high-temperature monoclinic CrI3 / r2SCAN+rVV10 / atomic volume 34.3 Å^3/atom
TlIrO2 [R-3m] / HSE06+D3 / atomic volume 13.4 Å^3/atom
Na2YTe2Cl [P-3m1, no. 164] / r2SCAN / atomic volume 28.9 Å^3/atom
Sr2CoO3Cl [I4mm, no. 107] / HSE06 / atomic volume 17.0 Å^3/atom [lab value: Sr2CoO3Cl (P4/nmm): volume = 15.57 Å³/atom (diffraction)]
CsBr2F [Pmmm, no. 47] / r2SCAN+rVV10 / atomic volume 35.5 Å^3/atom
BaHg2F6 [P-6, no. 174] / r2SCAN / atomic volume 14.2 Å^3/atom
RbRuP [P4/nmm, no. 129] / rev-vdW-DF2 / atomic volume 29.1 Å^3/atom
RbSnAs [P63mc, no. 186] / r2SCAN+rVV10 / atomic volume 33.0 Å^3/atom